CaCuF4 (I4/mcm) was studied in r2SCAN+rVV10, where its volume equals 12.3 Å³ per atom. In the lab, it shows a volume of 12.43 Å³/atom (diffraction).